Computed values

trirutile-type NiTa2O6 by DFT (r2SCAN) -> largest spin moment on one atom 1.689 μB; vs experimental value: ordered moment 1.93 μB (for Ni, at 2 K, by neutron diffraction, on a powder)
GdInO3 (No. 167) by DFT (r2SCAN) -> largest spin moment on one atom 6.909 μB
NaMnSb (No. 129), -1% uniaxial strain along [100] by DFT-LDA -> largest spin moment on one atom 4.486 μB; vs experimental value: unstrained NaMnSb (P4/nmm): ordered moment 4.08 μB (powder, for Mn, 24 K, neutron diffraction)
Mg3VO4 (No. 65) by r²SCAN-L (remark: not the ground state) -> largest spin moment on one atom 2.598 μB